Calculated properties

Cu3ScGeSe4 (space group P-43m)
functional: r2SCAN
volume: 23 Å³/atom

Cs2NaAcCl6 (space group Fm-3m)
functional: HSE06
volume: 36 Å³/atom

MgSi(OH)6 (space group P1)
functional: r2SCAN
volume: 7 Å³/atom

Ca5Si2N6 (space group C2/m)
functional: r2SCAN
volume: 14 Å³/atom

CoGa3O6 (space group P-1)
functional: r²SCAN+U
volume: 11 Å³/atom

Bi2NiCoO6 (space group I4mm)
functional: r²SCAN+U
volume: 13 Å³/atom

lithium cobalt silicate (Li2CoSiO4) (space group P1)
functional: r²SCAN+U
volume: 10 Å³/atom

rock-salt potassium bromide (space group Fm-3m)
functional: r²SCAN+rVV10
volume: 35 Å³/atom
experimental value: volume 35.94 Å³/atom (diffraction)